DFT results

## AuCu2PdSn2 (#42)
PBE results
theoretical band gap: 0.00 eV

## L12 Ag3Mg
EAM (force field) results
lowest optical phonon at the zone centre (negative if imaginary): 103.1 cm⁻¹

## Hg2Zn6S7Se (P3m1)
SevenNet-0 (machine-learned potential) results
energy of formation: -0.60 eV/atom

## AlAsIn2P2 (#156), +3% (0001) biaxial strain
PBE results
energy relative to the unstrained cell: 18.21 meV/atom
mean in-plane stress, positive in tension: 3.656 GPa

## HLiS (#40), +6.75% [001]/[010] shear strain
PBEsol results
energy relative to the unstrained cell: 4.852 meV/atom
shear stress: 1.521 GPa

## Pb5S3Te2 (I4/mmm)
LDA results
lattice constant a: 4.318 Å
lattice constant c: 30.25 Å
density: 8.170 g/cm³
mean distance to the nearest neighbour: 2.925 Å
shortest distance from Te to its first shell of neighbours: 3.066 Å
longest distance from Te to its first shell of neighbours: 3.254 Å

## F4K2OW (#63)
SCAN results
remark: doubtful: it includes the strain energy of another functional's geometry
energy of formation: -2.49 eV/atom

## Al3CuPtRu (#47)
PBEsol results
energy of formation: -0.33 eV/atom

## trigonal As2Mg3
PW91 results
lowest optical phonon at the zone centre (negative if imaginary): 99.84 cm⁻¹

## Al2GaIn2N5 (#160), -1.2% (0001) biaxial strain
PBE+D3(BJ) results
theoretical band gap: 0.84 eV

## SnS2, sheet, +0.75% biaxial strain in its plane
PBEsol results
electron affinity: 5.24 eV

## hcp Fe (P63/mmc), -1.5% uniaxial strain along [11-20]
PW91 results
remark: doubtful
density of states within about 0.2 eV of the Fermi level: 1.279 states/eV per atom
mean Fermi velocity: 3.587 10⁵ m/s
energy relative to the unstrained cell: 3.474 meV/atom
uniaxial stress, positive in tension: -7.249 GPa

## AuPt3 (#221)
LDA results
density of states within about 0.2 eV of the Fermi level: 0.986 states/eV per atom
mean Fermi velocity: 4.228 10⁵ m/s

## ClNaO6Sr2 (#225)
PBEsol results
lowest optical phonon at the zone centre (negative if imaginary): 31.49 cm⁻¹

## Al7P3As4 (C2)
SevenNet-l3i5 (machine-learned potential) results
energy of formation: -0.57 eV/atom

## cuprite (Cu2O)
GW (G0W0@LDA) results
theoretical band gap: 1.33 eV
lab value: band gap 2.1 eV (cuprite)

## Al7Au3Lu (#167), +1% axial strain in the [11-20] direction
r2SCAN+rVV10 results
density of states within about 0.4 eV of the Fermi level: 0.179 states/eV per atom

## Al3Li (#139)
RPBE results
volume: 16.8 Å³/atom

## NbO10TaV2 (#6), +2% strain along [010], no Poisson relaxation
revPBE results
hole mass (harmonic mean over directions): 2.467 m_e

## C2SiZr (#160), +2.4% (0001) biaxial strain
PBEsol results
remark: without LO-TO splitting
top optical phonon: 753 cm-1

## Ge3SiC2 (P3m1), at 2 GPa
GFN1-xTB (tight binding) results
density of states within about 0.2 eV of the Fermi level: 0.406 states/eV per atom

## alpha-SeSn (#62)
rVV10 results
energy relative to the Cmcm structure: -10.09 meV/atom

## SrMn2As2 (P-3m1), -1.6% biaxial strain in the (0001) plane
PBE results
lattice constant a: 4.154 Å
lattice constant c: 7.347 Å
density: 5.255 g/cm³
mean distance to the nearest neighbour: 2.575 Å
shortest distance from Sr to its first shell of neighbours: 3.143 Å
longest distance from Sr to its first shell of neighbours: 3.143 Å
lab value: unstrained SrMn2As2 (P-3m1): a = 4.306, c = 7.315 Å (X-ray diffraction)

## AlSb (#63), -1.5% axial strain in the [010] direction
revPBE results
volume: 24.5 Å³/atom
lab value: unstrained AlSb (F-43m): volume 28.86 Å³/atom (diffraction)

## SrPtSb (P-6m2)
r²SCAN results
lowest optical phonon at the zone centre (negative if imaginary): 74.81 cm⁻¹

## α-Ga, +1% (100) biaxial strain
PBEsol results
mean Fermi velocity: 7.974 10⁵ m/s

## PbRu2SnO6 (P4/mmm)
SevenNet-l3i5 (machine-learned potential) results
volume: 12.7 Å³/atom

## Sr3Hg (Fm-3m)
PBE results
remark: doubtful
volume: 40.7 Å³/atom

## AlBaPb (#187)
vdW-DF2 results
lowest optical phonon at the zone centre (negative if imaginary): -86.80 cm⁻¹

## Al3B3N5P (#38)
PET-OMAD-S (machine-learned potential) results
volume: 10.8 Å³/atom

## GaIn5SSe5 (#156), +1.5% axial strain in the [1-100] direction
PBE+D3(BJ) results
energy relative to the unstrained cell: 1.108 meV/atom
uniaxial stress, positive in tension: 0.852 GPa

## Cr3Si (#225), +3% (110) biaxial strain, out-of-plane dimension fixed
revPBE results
remark: doubtful
density of states within about 0.2 eV of the Fermi level: 0.651 states/eV per atom
mean Fermi velocity: 2.337 10⁵ m/s
spin polarisation near the Fermi level: -79.46 %
largest spin moment on one atom: 1.536 μB